Simulation summary

DFT (PBE) run on wurtzite BP finished: computed minimum vertical band gap = 2.735 eV [lab value: BP (F-43m): smallest direct gap 4.25 eV (film, photo- and electroreflectance)]
DFT (LDA) run on NiCu₅ (C2/m, no. 12) finished: volume per atom = 11 Å3/atom
DFT (PBE) run on cubic WO₃, uniaxial strain ∥ [110]: -2% finished: volume per atom = 14 Å3/atom [lab value: unstrained WO3 (P21/c): volume 13.24 Å³/atom (diffraction)]
PBE+D3(BJ) run on GeSi₂O₆ (C2, no. 5) finished: computed minimum vertical band gap = 4.728 eV